First-principles data

monoclinic InSbSTe2 (C2/m, no. 12) was studied in HSE06+D3(BJ), where its theoretical bandgap equals 0.61 eV. NaLiBe2As2 (P-3m1) was studied in PET-OMat-S (machine-learned potential), where its G_Hill equals 34.00 GPa, its E_Hill equals 81.59 GPa, its single-crystal elastic constant C11 equals 162.1 GPa, its single-crystal elastic constant C12 equals 37.32 GPa, its single-crystal elastic constant C13 equals 10.64 GPa and its single-crystal elastic constant C33 equals 46.88 GPa. Within HSE06, tetragonal Cu3Sn (I4/mmm, no. 139) (on the lattice of Cu3Ge) is found to have an average DOS within approximately ±0.2 eV of the Fermi level of 0.161 states/eV per atom and a Fermi-surface average of vF of 12.65 10⁵ m/s. Within LDA, tetragonal Sr2Ir2GaSi (P4mm, no. 99) is found to have a mean atomic volume of 21.5 Å³ per atom. Within LDA, HfTiMoCo (P4mm) (on the lattice of HfTiMoPt) is found to have an average DOS within approximately ±0.2 eV of the Fermi level of 1.019 states/eV per atom, a Fermi-surface average of vF of 2.875 10⁵ m/s and a largest on-site spin moment of 0.000 Bohr magnetons. Within r2SCAN+D3(BJ)-ATM, rhombohedral SiBiTe3 (R-3, no. 148) is found to have an average electron effective mass of 0.15 m0. Within PBEsol, orthorhombic Sc2SnN (Immm, no. 71) is found to have a mean atomic volume of 19.0 Å³ per atom. Tl2CaGeS4 (I-42m) was studied in TPSSh, where its theoretical bandgap equals 1.61 eV. Within SevenNet-l3i5+D3(BJ) (machine-learned potential), monoclinic ordered GeS0.5Se1.5 (Cm, no. 8) (remark: doubtful: it relaxed to a cell whose proportions differ from the given one's by over 8%) is found to have a G_Hill of 6.30 GPa, an E_Hill of 16.55 GPa and a ν_VRH of 0.314. Within MS-B86bl, orthorhombic RuMo3CN (Imm2, no. 44) (on the lattice of TiMo3CN) is found to have an average DOS within approximately ±0.2 eV of the Fermi level of 0.540 states/eV per atom. orthorhombic TaPt2 (Immm, no. 71) (at 3 GPa) was studied in HSE06 (remark: without LO-TO splitting), where its highest-frequency Γ mode without LO–TO splitting equals 179 cm^-1. Within HSE06, orthorhombic ordered Sr0.75Ca0.25AuSb (Fmm2, no. 42) is found to have a mean atomic volume of 28.2 Å³ per atom. tetragonal Al2NP (P-4m2, no. 115) was studied in vdW-DF3-opt2, where its frequency of the lowest Γ-point optical mode (negative values denote imaginary frequencies) equals 114.0 cm^-1. ZrNiCuAl (F-43m) was studied in MS-PBEl, where its mean atomic volume equals 14.5 Å³ per atom. Within HSE06, D019 Fe3Ga (-0.8% biaxial strain in the (10-10) plane) is found to have an average DOS within approximately ±0.2 eV of the Fermi level of 0.386 states/eV per atom, a spin polarisation near the Fermi level of -30.34 % and a largest on-site spin moment of 3.080 Bohr magnetons. In experiments on unstrained Fe3Ga (Fm-3m), the ordered moment is 1.7 μB (for Fe). Within r2SCAN+D3(BJ), monoclinic ordered In0.5Ga0.5SeI (Cm, no. 8) (-0.75% biaxial strain in the (010) plane) is found to have a theoretical bandgap of 1.47 eV.